crystal & space group & case & theory & result & lab value \\
\hline
sanmartinite (WZnO4) & - & - & DFT-r2SCAN & lattice constant a 4.674 Å; lattice constant b 5.725 Å; lattice constant c 4.913 Å; β of the conventional cell 90.57 ° & a = 4.698, b = 5.722, c = 4.928 Å (powder XRD, on the paper's own axes) \\
tetragonal AlTlF4 & No. 140 & - & DFT-PBEsol & lattice constant a 5.088 Å; lattice constant c 12.70 Å & a = 5.142, c = 12.807 Å (diffraction) \\
hexagonal VBiS4 & No. 187 & tin incorporated on the bismuth sublattice, 1 in every 4 substituted & PBE+D3(BJ) & lattice constant a 3.444 Å; lattice constant c 11.33 Å; mean distance from the doped site to its 6 nearest neighbours 2.581 Å; change in volume per atom -3.530 % & - \\
orthorhombic Sn2MgO3 & No. 36 & - & PBE+D3(BJ) & lattice constant a 3.345 Å; lattice constant b 20.95 Å; lattice constant c 5.793 Å; density 5.067 g/cm³; mean distance to the nearest neighbour 2.074 Å; mean spacing of the layers 10.48 Å & - \\
monoclinic Ti3ZrHf2N6 & No. 10 & sulfur incorporated on the nitrogen sublattice (next to 1 Hf, 4 Ti and 1 Zr), S doping level: 16.7% & DFT-PBE & lattice constant a 5.644 Å; lattice constant b 3.178 Å; lattice constant c 7.879 Å; mean distance from the doped site to its 6 nearest neighbours 2.496 Å; change in volume per atom 8.487 % & - \\
ZrCo2 & Fd-3m & Hf substituting for Zr, 25% Hf & DFT-PBEsol & lattice constant a 6.788 Å; mean distance from the doped site to its 16 nearest neighbours 2.840 Å; change in volume per atom -0.439 % & - \\
monoclinic Al7Cu & No. 12 & indium incorporated on the aluminum sublattice (site 1 of 4), 1 in every 21 substituted & DFT-PBEsol & lattice constant a 12.11 Å; lattice constant b 2.850 Å; lattice constant c 9.330 Å; mean distance from the doped site to its 12 nearest neighbours 2.884 Å; change in volume per atom 2.403 % & - \\
C49 TiSi2 & - & - & DFT-PBEsol & lattice constant a 3.522 Å; lattice constant b 13.37 Å; lattice constant c 3.560 Å; density 4.122 g/cm³; mean distance to the nearest neighbour 2.490 Å; shortest distance between two atoms 2.398 Å & density = 3.85 g/cm³ (C49, X-ray); TiSi2 (Cmcm): a = 3.55, b = 13.49, c = 3.55 Å (film, X-ray diffraction, on the paper's own axes) \\
orthorhombic FeCo & No. 65 & - & DFT-PBEsol & lattice constant a 2.779 Å; lattice constant b 3.990 Å; lattice constant c 3.945 Å; density 8.714 g/cm³; mean distance to the nearest neighbour 2.413 Å; shortest distance between two atoms 2.413 Å & FeCo (wairauite, Pm-3m): density = 8.23 g/cm³ (calculated from X-ray cell) \\
TiCoGe & P-62m & - & DFT-PBE & lattice constant a 6.175 Å; lattice constant c 3.759 Å; density 7.201 g/cm³; mean distance to the nearest neighbour 2.469 Å; mean distance from Ge to its 9 nearest neighbours 2.527 Å & a = 6.222, c = 3.728 Å (Fe2P type) \\
orthorhombic V2Cl & No. 21 & - & DFT-PBE & lattice constant a 3.244 Å; lattice constant b 4.870 Å; lattice constant c 5.740 Å; density 5.030 g/cm³; mean distance to the nearest neighbour 2.410 Å; shortest distance between two atoms 2.375 Å & - \\
rhombohedral VLiF3 & No. 161 & titanium incorporated on the vanadium sublattice, Ti doping level: 25% & DFT-PBEsol & lattice constant a 5.160 Å; lattice constant c 14.10 Å; mean distance from the doped site to its 6 nearest neighbours 2.091 Å; change in volume per atom 1.243 % & - \\
Nb2CS2 & - & tantalum incorporated on the niobium sublattice in a sheet, 1 in every 14 substituted & DFT (LDA) & lattice constant a 3.222 Å; height between the outermost atoms 5.621 Å; mean distance from the doped site to its 6 nearest neighbours 2.326 Å; change in area per atom 0.020 % & - \\
Ga2Al3P2As3 & Cm & - & DFT-PBE & lattice constant a 13.23 Å; lattice constant b 3.993 Å; lattice constant c 9.774 Å & - \\
PdTiMoS6 & Cm & Se substituting for S (site 4 of 6), 1 in 18 & r2SCAN+D3(BJ) & lattice constant a 11.68 Å; lattice constant b 3.177 Å; lattice constant c 9.781 Å; mean distance from the doped site to its 3 nearest neighbours 2.626 Å; change in volume per atom 0.787 % & - \\
hexagonal ordered GaTe0.5Se0.5 & No. 187 & germanium incorporated on the gallium sublattice (next to 1 Ga and 3 Te), 1 in every 16 substituted & PBE+D3(BJ) & lattice constant a 3.942 Å; lattice constant c 16.28 Å; mean distance from the doped site to its 4 nearest neighbours 2.623 Å; change in volume per atom -0.355 % & - \\
trigonal ordered Sn0.125Si0.375Ge0.5 & No. 156 & antimony incorporated on the tin sublattice, 1 in every 4 substituted & DFT-PBE & lattice constant a 4.062 Å; lattice constant c 13.39 Å; mean distance from the doped site to its 4 nearest neighbours 2.653 Å; change in volume per atom 0.214 % & - \\
rock-salt MgS & No. 225 & - & DFT-r2SCAN & lattice constant a 5.195 Å & a = 5.19 Å (NaCl, 298 K) \\
rhombohedral Ta3CN2 & No. 155 & - & DFT-r2SCAN & lattice constant a 5.147 Å; lattice constant c 8.613 Å & - \\
tetragonal ordered Cd0.5Zn0.5O & No. 115 & at a (001) biaxial strain of -2.4%, indices referred to the ordered structure's axes & DFT-PBEsol & lattice constant a 3.285 Å; lattice constant c 5.083 Å & - \\
Pb3ZrTi2O9 & Pm & Sb substituting for Pb (4-fold site), 1 in 6 & DFT-PBEsol & lattice constant a 5.760 Å; lattice constant b 3.981 Å; lattice constant c 8.962 Å; mean distance from the doped site to its 4 nearest neighbours 2.123 Å; change in volume per atom -0.116 % & - \\
HfGeO4 & Cmmm & - & DFT-PBEsol & lattice constant a 6.535 Å; lattice constant b 6.652 Å; lattice constant c 3.050 Å; density 7.894 g/cm³; mean distance to the nearest neighbour 1.942 Å; mean distance from Ge to its 6 nearest neighbours 1.937 Å & - \\
monoclinic ordered Ge0.75Si0.25O2 & No. 12 & - & DFT-r2SCAN & lattice constant a 8.695 Å; lattice constant b 5.644 Å; lattice constant c 4.357 Å & - \\
rhombohedral NbKO3 & No. 160 & calcium incorporated on the potassium sublattice, 1 in every 7 substituted & DFT-PBEsol & lattice constant a 5.631 Å; lattice constant c 6.905 Å; mean distance from the doped site to its 12 nearest neighbours 2.760 Å; change in volume per atom -1.478 % & - \\
tetragonal SnTiSr2O6 & No. 87 & antimony incorporated on the tin sublattice, 1 in every 4 substituted & DFT-PBE & lattice constant a 5.665 Å; lattice constant c 8.144 Å; mean distance from the doped site to its 6 nearest neighbours 2.098 Å; change in volume per atom 0.690 % & - \\
rhombohedral Ga3InAs2Sb2 & No. 160 & nitrogen incorporated on the arsenic sublattice (next to 3 Ga and 1 In), N doping level: 12.5% & DFT-PBE & lattice constant a 4.269 Å; lattice constant c 41.77 Å; mean distance from the doped site to its 4 nearest neighbours 2.202 Å; change in volume per atom -3.257 % & - \\
PbSn3O4 & - & Cu substituting for Pb in a sheet, 1 in 4 & DFT-PBEsol & lattice constant a 5.378 Å; height between the outermost atoms 2.822 Å; mean distance from the doped site to its 4 nearest neighbours 1.925 Å; change in area per atom -0.936 % & - \\
orthorhombic Al3Zr & No. 69 & - & DFT-r2SCAN & lattice constant a 5.656 Å; lattice constant b 5.657 Å; lattice constant c 17.20 Å; density 4.155 g/cm³; mean distance to the nearest neighbour 2.830 Å; mean distance from Zr to its 12 nearest neighbours 2.902 Å & Al3Zr (I4/mmm): density = 4.098 g/cm³ (X-ray density) \\
Hf2CoCu & P4/mmm & - & DFT-PBEsol & lattice constant a 4.468 Å; lattice constant c 3.136 Å & - \\
orthorhombic ordered Hf0.75Zr0.25O2 & No. 25 & - & DFT-PBEsol & lattice constant a 3.572 Å; lattice constant b 7.142 Å; lattice constant c 5.169 Å & - \\
orthorhombic SbP & No. 39 & - & PBE+D3(BJ) & lattice constant a 4.754 Å; lattice constant b 3.827 Å; lattice constant c 10.57 Å; density 5.276 g/cm³; mean distance to the nearest neighbour 2.466 Å; mean spacing of the layers 5.283 Å & - \\
rhombohedral NbZrC2 & No. 166 & titanium incorporated on the niobium sublattice, 1 in every 7 substituted & DFT-r2SCAN & lattice constant a 3.235 Å; lattice constant c 15.92 Å; mean distance from the doped site to its 6 nearest neighbours 2.242 Å; change in volume per atom -0.477 % & - \\